Simulation summary

Within r2SCAN, Pd6 Si4 Zr1 (space group #187) is found to have a dNN(Pd–Si) of 2.36 Å and a dNN(Zr–Si) of 2.97 Å.

Within r2SCAN+rVV10, bismuth thioiodide (space group #11) is found to have an average volume per atom of 35 A^3/atom. Experimentally, BiSI (Pnma) has a volume of 29.62 Å³/atom (diffraction).

Within r2SCAN, BaSrSi (space group Pnma) is found to have an effective hole mass parallel to b of 0.098 m₀, a hole effective mass along a of 0.96 m₀ and a c-axis hole effective mass of 1.5 m₀.

Gd2 In1 Ni2 (space group #65) was studied in r2SCAN, where its formation energy from the elements equals -0.5 eV/atom.

Within r2SCAN, In1 Mg2 Rh2 (space group #71) is found to have a Rh 4d partial density of states at the Fermi level per eV per Rh atom of 0.35, an In 5s partial density of states at the Fermi level per eV per In atom of 0.076 and an In 5p partial density of states at the Fermi level per eV per In atom of 0.28.

Ho2AlSi2 (space group Immm) was studied in r2SCAN, where its ωp equals 4.09 eV, its root-mean-square Fermi velocity equals 5.34 ×10⁵ m/s, its ρλ equals 17.4 ×10⁻¹⁶ Ω m², its lowest plasma frequency ωp equals 3.20 eV, its Drude plasma energy (maximum over directions) equals 5.12 eV and its ρλ along the most favorable axis equals 12.0 ×10⁻¹⁶ Ω m².

Within r2SCAN, Ga5 Sn1 (space group #65) is found to have an electric field gradient Vzz at Sn of 2.87 ×10²¹ V/m² and an asymmetry parameter of the electric field gradient at Sn of 0.64.

Within r2SCAN, Fe4 Ge6 Zr1 (space group #121) is found to have a Zr 4d partial density of states at the Fermi level per eV per Zr atom of 0.064, a Fe 3d partial density of states at the Fermi level per eV per Fe atom of 0.12, a Ge 4s partial density of states at the Fermi level per eV per Ge atom of 0.001 and a Ge 4p partial density of states at the Fermi level per eV per Ge atom of 0.017.

Within r2SCAN+rVV10, Cs2NbCl6 (space group Fm-3m) is found to have an effective density of states in the valence band at 300 K of 9.6e+20 cm^-3, a ΔE to next VB (same spin) of 2.44 eV and an energy separation between the spin-up and spin-down valence-band maxima of 2.49 eV.

Within r2SCAN, Co1 Ga1 Hf1 Ni1 (space group #216) is found to have a total magnetic moment per atom of 0.5 μB per atom.

Within r2SCAN, Nb2GeSiSb2 (space group P-4m2) is found to have a resistivity–mean free path product along the worst axis of 57.8 ×10⁻¹⁶ Ω m².

Within r2SCAN+rVV10, N1 Se3 Te4 Y8 (space group #166) is found to have an unscreened Drude plasma energy of 2.25 eV, a minimum unscreened plasma energy over polarizations of 1.34 eV, a ħω of the lowest plasmon of 16.09 eV, a total solar absorptance of an opaque surface of 55 %, a daylight transmittance of a 10 nm film of 52 % and a width of the photon-energy range with hyperbolic dispersion of 0.00 eV.

Hf3 Ir1 Zn2 (space group #164) was studied in r2SCAN, where its real permittivity ε′ at 633 nm equals -0.70 and its ε2 at 633 nm equals 22.

C1 Ru6 Ta2 (space group #225) was studied in r2SCAN, where its electric field gradient Vzz at Ta equals 0.00 ×10²¹ V/m², its electric field gradient Vzz at Ru equals -4.01 ×10²¹ V/m², its asymmetry parameter of the electric field gradient at Ru equals 0.00, its magnitude of the Ru quadrupole coupling constant equals 44.6 MHz, its highest pure quadrupole resonance frequency of ruthenium equals 13.4 MHz and its electric field gradient Vzz at C equals 0.00 ×10²¹ V/m².

Within r2SCAN, C1 Ir1 La8 Pt2 (space group #10) is found to have an average volume per atom of 32 A^3/atom.

Lu1 Ni2 O4 (space group #227) was studied in HSE06, where its theoretical bandgap Eg for a single spin orientation equals 5.15 eV.

Within r2SCAN, yttrium platinum borocarbide (space group #139) (remark: metallic, and in good metals electrons carry most of the heat) is found to have a κel at 300 K from the Wiedemann–Franz relation of 16 W m-1 K-1, a bulk/shear modulus ratio of 2.42, a longitudinal sound velocity vL of 5.51 km s⁻¹, a vt of 2.84 km s⁻¹, a mean sound velocity vm of 3.18 km s⁻¹, a θ_Debye of 405 K and a minimum lattice thermal conductivity of 1.1 W m-1 K-1.

Within r2SCAN+rVV10, Bi2 Ge1 S4 (space group #62) is found to have a bulk/shear modulus ratio of 1.54, a longitudinal sound velocity vL of 2.84 km s⁻¹, a vt of 1.68 km s⁻¹, a mean sound velocity vm of 1.86 km s⁻¹, a θ_Debye of 190 K and a minimum lattice thermal conductivity of 0.41 W m-1 K-1.

Within r2SCAN, In3 Sc3 Zr2 (space group #71) is found to have a bulk elastic modulus of 79 GPa.

AuZn7 (space group Fm-3m) was studied in r2SCAN, where its mean Au Bader volume equals 20.4 Å^3 and its mean Zn Bader volume equals 13.8 Å^3.

La2Ni4AlGe3 (space group P-4m2) was studied in r2SCAN, where its D(EF) equals 0.68 per eV per atom.

CaCo2SiB (space group I4mm) was studied in r2SCAN, where its optical reflectivity R at 450 nm equals 37 %, its optical reflectivity R at 550 nm equals 41 %, its optical reflectivity R at 633 nm equals 43 % and its optical reflectivity R at 650 nm equals 44 %.

Ag1 O8 Sc1 Se2 (space group #148) was studied in r2SCAN, where its electron band mass equals 0.52 m₀.

Ba2 Ga2 In1 (space group #15) was studied in r2SCAN, where its n(Ga 4s) per atom summed over filled states equals 1.4, its occupied Ga 4s band centre relative to EF equals -5.99 eV, its n(Ga 4p) per atom summed over filled states equals 2.6 and its occupied Ga 4p band centre relative to EF equals -1.94 eV.